Computed values

- Al$_2$TaNbO$_8$ [No. 21], at a pressure of 3 GPa: HSE06@PBE calculated minimum direct band gap 3.839 eV
- wurtzite cadmium telluride [No. 186]: HSE06 calculated minimum direct band gap 1.218 eV; vs experiment: CdTe (P63mc): band gap 1.47 eV (film, UV-Vis absorption)
- NbTaN$_2$ [No. 187]: LDA average DOS within approximately ±0.2 eV of the Fermi level 0.187 states/eV per atom, average electron speed at the Fermi level 4.741 10⁵ m/s
- Ga6P5As [P3m1], +1% biaxial strain in the (0001) plane: PBE+D3 total energy per atom referenced to zero strain 2.347 meV atom⁻¹, average in-plane stress (tensile positive) 1.795 GPa